Simulation summary

celestine (SrSO₄); MS2; atomic volume: 12.8 Å³ per atom [measured: volume 12.83 Å³/atom (diffraction)]